Task: estimate the PET-OMAD-S (machine-learned potential) result for a neutral Sn-on-S antisite (SnS) in trigonal Sn3S2Se (P-3m1) (pure-element reservoirs, 24-atom supercell).
Answer: formation enthalpy 1.69 eV

Q: What does SevenNet-l3i5+D3(BJ) (machine-learned potential) give for a neutral vacancy on the Sb sublattice (VSb) in monoclinic Al3PAsSb (Cm) (pure-element reservoirs, 36-atom supercell)?
A: The formation enthalpy is 2.73 eV.

Q: What does rigid-ion Morse (force field) give for the (11-20) rhombohedral ordered Mg0.5Zn0.5O surface (R3m) (thickness t = 4.9 Å)?
A: The E_surf is 1.29 J m-2.

Task: estimate the DFT-PBE result for CsCrS2 (R-3m).
Answer: largest local magnetic moment (spin contribution) 2.797 Bohr magnetons

Q: What does DFT (r2SCAN) give for cubic ordered Mg2Si0.25Ge0.75 (Pm-3m)?
A: The polycrystalline longitudinal sound velocity is 6.588 km s⁻¹, the aggregate shear-wave velocity V_S is 4.184 km s⁻¹ and the elastic Debye temperature θ_D is 493.5 K.

Task: estimate the DFT-PBEsol result for MgZnV2F10 (C2).
Answer: largest local magnetic moment (spin contribution) 1.811 Bohr magnetons and ΔH_mix relative to MgVF5 (C2/c) and ZnVF5 (C2/c) -0.354 meV/atom

Task: estimate the rev-vdW-DF2 result for orthorhombic TaNiSi2 (Pmn21).
Answer: density of states within about 0.2 eV of the Fermi energy 0.543 states/eV per atom

Q: What does DFT (r2SCAN) give for monoclinic AlTaN2O (Cc)?
A: The calculated max. energy gap near E_F is 3.440 eV and the calculated occupied-unoccupied gap is 3.440 eV.

Q: What does DFT-PBE give for the (10-10) δ′-NbN surface (P63/mmc) (thickness t = 7.7 Å)?
A: The workfunction is 3.58 eV.
As measured, NbN (phase not stated) has a work function of 3.92 eV.

Q: What does PET-OMat-S (machine-learned potential) give for a neutral vacancy on the Mg sublattice (VMg) (site 2 of 3) in hexagonal LiMg7 (P-6m2) (in-plane strain: +0.5% biaxial, plane: (0001), cell size: 48 atoms, μ_Li at the Li-rich limit)?
A: The formation enthalpy is 0.79 eV.

Q: What does PET-OMat-S (machine-learned potential) give for a neutral Si vacancy (next to 1 Ge and 3 Si) in Si7Ge (P-43m) (32-atom cell, Ge-rich)?
A: The formation enthalpy is 3.44 eV.

Task: estimate the PBE+rVV10L result for a two-dimensional (2D) nanosheet of monoclinic ordered PdTe0.5Se1.5 (P21) (1-layer-thick film) (remark: doubtful: it includes the strain energy of another functional's geometry).
Answer: cleavage energy E_cl 0.39 J m-2

Task: estimate the DFT (r2SCAN) result for monoclinic KO3Cl.
Answer: lattice constant a 4.636 angstrom, unit cell dimension b 5.561 angstrom, c-axis lattice parameter 6.875 angstrom, mass per unit volume 2.413 g cm⁻³, mean nearest-neighbor separation 1.748 angstrom and angle β between the conventional lattice vectors a and c 107.9 degrees
Experimentally, KO3Cl (P21/m) has a = 4.657, b = 5.591, c = 7.099 Å (single crystal, single-crystal X-ray diffraction, on the paper's own axes) and a density of 2.34 g/cm³ (monoclinic).

Task: estimate the DFT (LDA) result for rhombohedral InGa3SbP3 (R3m).
Answer: mass per unit volume 4.907 g cm⁻³, mean nearest-neighbor separation 2.418 angstrom, lattice constant a 8.033 angstrom, c-axis lattice parameter 9.786 angstrom, In–neighbour distance averaged over the 4 closest atoms 2.555 angstrom and Ga–neighbour distance averaged over the 4 closest atoms 2.427 angstrom

Task: estimate the DFT-PBEsol result for a neutral O vacancy (site 1 of 2) in Li2TaNbO6 (R3) (40-atom cell, from the pure elements).
Answer: formation enthalpy 6.35 eV

Q: What does PET-MAD-S 1.6 (machine-learned potential) give for monoclinic ordered TiSi0.5Ge0.5 (C2/m)?
A: The lowest optical phonon frequency at Γ (imaginary shown as negative) is 70.00 cm^-1.

Q: What does DFT-PBE give for the (110) surface of zinc-blende GaSb (F-43m) (8.8 Å film)?
A: The ionisation energy is 4.53 eV.
As measured, it has an ionisation energy of 4.91 eV ((110) face).

Task: estimate the DFT (r2SCAN) result for a substitutional Cu impurity at the Ag site (CuAg) in L12 AgAu3 (substituted fraction x = 1/8).
Answer: ΔE_sub 0.21 eV

Task: estimate the DFT-PBEsol result for orthorhombic HfSnSi2O8 (Immm).
Answer: bulk modulus B 249 GPa

Q: What does HSE06@PBE give for a (110)-oriented slab of ZnSe (t ≈ 12 Å, outermost Se atoms replaced with S)?
A: The ionisation energy is 6.41 eV.

Task: estimate the RPBE result for monoclinic ZnSnO3 (C2/m).
Answer: calculated electronic band gap 0.78 eV
In the lab, ZnSnO3 (R-3) shows an optical gap of 3.7 eV (at an unstated temperature, by optical absorption).

Task: estimate the DFT (r2SCAN) result for a two-dimensional (2D) nanosheet of hexagonal NbSe2 (P63/mmc) (1-layer-thick film).
Answer: density of states within about 0.2 eV of the Fermi energy 0.856 states/eV per atom

Q: What does vdW-DF-C09 give for a substitutional Ti impurity at the Ta site (TiTa) (site 2 of 2) in monoclinic YLuTa2O8 (P2) (substituted fraction x = 1/4)?
A: The calculated max. energy gap near E_F is 3.623 eV and the calculated occupied-unoccupied gap is 0.000 eV.

Task: estimate the MACE-MPA-0 (machine-learned potential) result for a neutral vacancy on the Nb sublattice (VNb) (site 1 of 2) in hexagonal ordered Ta0.25Nb0.75C (P-6m2) (pure-element reservoirs, 32-atom supercell).
Answer: formation enthalpy 4.67 eV